{"compound": "YZrRe2Os2", "space_group": "P3m1", "method": "r2SCAN", "V/N [Å3/atom]": 17.6}
{"compound": "SrIrO4", "space_group": "P21/c", "method": "r2SCAN", "maximum local magnetic moment [Bohr magnetons]": 0.91, "magnetisation μ0M [T]": 0.00, "ferromagnetic stabilization energy relative to the lowest competing magnetic order [meV per magnetic atom]": -208.3}
{"compound": "MgCdAlSi2N5", "space_group": "P21", "method": "r2SCAN", "clamped-ion permittivity ε∞ computed with the r2SCAN functional": 4.58}
{"compound": "Zn15Sn8GeSi8As32", "space_group": "P-4", "method": "r2SCANh", "total magnetic moment per atom [μ_B/atom]": 0.00}
{"compound": "SiB3", "space_group": "Imma", "system": "(110) surface", "method": "the study of adsorption in HSE06 (starting from r2SCAN's structures)", "CO adsorption energy (HSE06) [eV]": -1.36}
{"compound": "Ba3Ru4Ga12", "space_group": "P4/mmm", "method": "r2SCAN", "V/N [Å3/atom]": 23.3}
{"compound": "Zr4Mn3Fe3Pd2", "space_group": "P-6m2", "method": "r2SCAN", "total magnetic moment per atom [μ_B/atom]": 1.13}
{"compound": "Ag3VS4", "space_group": "I-42m", "method": "HSE06", "calculated energy band gap [eV]": 1.04}
{"compound": "CaPdO3", "space_group": "P21/m", "method": "r2SCAN", "ΔEf [eV atom⁻¹]": -1.70}
{"compound": "CsSc4FeOsTe2", "space_group": "P4/mmm", "method": "r2SCAN", "total magnetic moment per atom [μ_B/atom]": 0.00}
{"compound": "Fe4CoGa4", "space_group": "I4/mmm", "method": "r2SCAN", "ΔEf [eV atom⁻¹]": -0.04}
{"compound": "Cs2Rb2BaSrTh2O8", "space_group": "C2/m", "method": "r2SCAN", "compression modulus [GPa]": 65}
{"compound": "MnCoNiGe (112)", "space_group": "P42/mmc", "method": "RPBE", "RPBE ΔE_ads(*O) [eV]": -0.20, "RPBE ΔE_ads(*C) [eV]": 1.86, "difference in energy of adsorption (C minus O) at the GGA-RPBE level [eV]": 2.06}
{"compound": "LiAlSiO4", "space_group": "I-4", "method": "r2SCAN", "V/N [Å3/atom]": 11.5, "experiment": "LiAlSiO4 (Pna21): volume 11.54 Å³/atom (diffraction)"}
{"compound": "La3Tm2Ru2 (110)", "space_group": "C2/c", "method": "r2SCAN", "surface energy per unit area [J m-2]": 0.93}
{"compound": "Mo3IrC2", "space_group": "P-6m2", "method": "r2SCAN", "ΔEf [eV atom⁻¹]": -0.17}